NaY(SO4)2 (sodium yttrium sulfate) (I-4) by r2SCAN meta-GGA → formation energy -2.2 eV/atom
Y3GaN (yttrium gallium nitride) (Pm-3m), (210) surface by r²SCAN+rVV10 → work function 3.3 eV
In2Hf4N3 (indium hafnium nitride) (P-3m1) by r2SCAN meta-GGA → density 11.88 g/cm³, cohesive energy 6.27 eV/atom, states at Fermi level 0.349 per eV per atom
chalcopyrite zinc tin arsenide (I-42d) by HSE06 hybrid DFT → calculated least direct gap 0.76 eV; vs experimental value: band gap 0.7 eV (polycrystal, thermal gap from Arrhenius slope of high-temperature conductivity)